Computed values

- hexagonal Al₂CdO₆Sn [No. 187]: DFT (LDA) formation energy -1.9 eV/atom
- Nb3Sb [Pm-3n], -1.6% uniaxial strain along [001]: PET-OMat-S (machine-learned potential) volume 19 Å³/atom [lab value: unstrained Nb3Sb (Pm-3n): volume 18.24 Å³/atom (diffraction)]
- SnWO5 [Pmc21]: DFT-PBE lattice constant a 3.770 Å, lattice constant b 6.204 Å, lattice constant c 10.84 Å, density 5.010 g/cm³, mean distance to the nearest neighbour 1.886 Å, shortest distance from W to its first shell of neighbours 1.808 Å
- rhombohedral BiO₃Ru [No. 161]: MACE-MPA-0 (machine-learned potential) elastic constant C44 48.16 GPa, Poisson's ratio (Hill average) 0.366, longitudinal speed of sound in a polycrystal 4.298 km/s, transverse speed of sound in a polycrystal 1.976 km/s, elastic Debye temperature 283.5 K
- tetragonal CoFePd [No. 107]: EAM (force field) bulk modulus 165 GPa
- trigonal PtS₂ (platinum disulphide) [No. 164], (0001) biaxial strain, ε = +2%: PET-MAD-S 1.6+D3(BJ) (machine-learned potential) (remark: doubtful: it relaxed to a cell whose proportions differ from the given one's by over 8%) energy relative to the unstrained cell 8.437 meV/atom, mean in-plane stress, positive in tension 3.711 GPa
- LiF [Fm-3m], +1.6% uniaxial strain along [001], other dimensions held: DFT-PBEsol energy relative to the unstrained cell 0.646 meV/atom, uniaxial stress, positive in tension 1.850 GPa
- monoclinic CoO₂Zn [No. 8]: rigid-ion Morse (force field) (remark: without LO-TO splitting) highest zone-center phonon 648 cm-1
- WC-type NbN [P-6m2], +3% uniaxial strain along [1-100]: DFT-PBEsol lattice constant a 2.994 Å, lattice constant c 2.845 Å, density 8.200 g/cm³, mean distance to the nearest neighbour 2.216 Å, shortest distance from N to its first shell of neighbours 2.216 Å, longest distance from N to its first shell of neighbours 2.245 Å [lab value: unstrained NbN (NaCl type, Fm-3m): density 8.371 g/cm³ (298 K, theoretical, from lattice constants); unstrained NbN (WC type, P-6m2): a = 2.95 Å (Nb-rich limit of homogeneity range)]
- tetragonal NiRu [No. 123]: DFT (r2SCAN) density of states within about 0.2 eV of the Fermi level 1.197 states/eV per atom, mean Fermi velocity 4.256 10⁵ m/s
- tetragonal O₅SbTa [No. 107], external pressure of 3 GPa: HSE06@PBE calculated band gap 3.9 eV
- AuSn2 [Fm-3m], on the lattice of AuIn2: DFT (LDA) density of states within about 0.2 eV of the Fermi level 0.498 states/eV per atom, mean Fermi velocity 9.901 10⁵ m/s
- rhombohedral AlGa₂N₃ [No. 146]: HSE06@PBE calculated smallest direct gap 3.925 eV [lab value: AlGa2N3 (alloy, P63mc): band gap 4.09 eV (film, photoluminescence peak)]
- ZrS₂ (zirconium disulphide), 2D sheet, using the TiS₂ cell parameters: hybrid DFT (HSE06) ionization potential 6.3 eV
- tetragonal Au₄LaNaO₈ [No. 82]: MACE-MPA-0+D3(BJ) (machine-learned potential) (remark: without LO-TO splitting) highest zone-center phonon 600 cm-1
- ZnSnBi2 [R3m]: PET-MAD-S 1.6 (machine-learned potential) shear modulus (Hill average) 17.01 GPa, Young's modulus (Hill average) 44.18 GPa, elastic constant C11 68.11 GPa, elastic constant C12 27.54 GPa, elastic constant C13 19.94 GPa, elastic constant C33 59.58 GPa
- trigonal Ag₂CuSn [No. 156], external pressure of 6 GPa: DFT-PBEsol calculated band gap 0.0 eV
- In2AlGaO6 [R3], -1% biaxial strain in the (0001) plane: DFT-PBE volume 11 Å³/atom
- NbSe₂ (niobium(IV) selenide), 2D sheet, both in-plane lattice constants changed by +1.2%: DFT-PBEsol mean distance to the nearest neighbour 2.597 Å, height between the outermost atoms 3.317 Å, shortest distance from Nb to its first shell of neighbours 2.597 Å, longest distance from Nb to its first shell of neighbours 2.597 Å
- triclinic ClPSi [No. 1], under uniaxial strain of +0.8% in the [001] direction: GLLB-SC hole mass (harmonic mean over directions) 0.522 m_e
- hexagonal H₃O₉P₃Sc₂ [No. 176], (0001) biaxial strain, ε = +1.2%: HSE03 calculated smallest direct gap 6.376 eV
- C15 NaPt₂: CHGNet 0.3.0 (machine-learned potential) volume 19 Å³/atom [lab value: volume 17.45 Å³/atom (diffraction)]
- rutile HfO2 [P42/mnm]: PBE0@PBE calculated smallest direct gap 6.603 eV [lab value: HfO2 (monoclinic, P21/c): smallest direct gap 5.61 eV (powder, 300 K, diffuse reflectance)]
- hexagonal In₂SSe [No. 187]: PBE+D3(BJ) lattice constant a 3.956 Å, lattice constant c 16.48 Å, density 5.066 g/cm³, mean distance to the nearest neighbour 2.598 Å, shortest distance from S to its first shell of neighbours 2.553 Å, longest distance from S to its first shell of neighbours 2.553 Å
- rhombohedral Bi₂O₂Te (bismuth oxytelluride) [No. 160], external pressure of 6 GPa: optB88-vdW volume 20 Å³/atom
- rhombohedral CSi₃ [No. 160], under uniaxial strain of -3% in the [0001] direction: PBE+D3(BJ) volume 14 Å³/atom
- tetragonal tungsten silicide, (100) biaxial strain, ε = -1.5%: rSCAN density of states within about 0.2 eV of the Fermi level 0.073 states/eV per atom, energy relative to the unstrained cell 10.86 meV/atom, mean in-plane stress, positive in tension -8.820 GPa
- Bi₂MnSe₄, 2D sheet: DFT-PBEsol ionization potential 5.1 eV
- trigonal BeTe₄Zn₃ [No. 156], shear strain of +3.6% between the [1-100] and [0001] directions: DFT-PBEsol (remark: without LO-TO splitting) highest zone-center phonon 461 cm-1
- Se₄SnZr, 2D sheet, both in-plane lattice constants changed by +2.4%: PW91 work function 6.0 eV
- CuSn2ZnO4 [P4mm]: r2SCAN+D3(BJ) density of states within about 0.2 eV of the Fermi level 0.209 states/eV per atom
- ZrPt [Pm-3m]: r2SCAN+rVV10 density of states within about 0.2 eV of the Fermi level 0.911 states/eV per atom, mean Fermi velocity 5.956 10⁵ m/s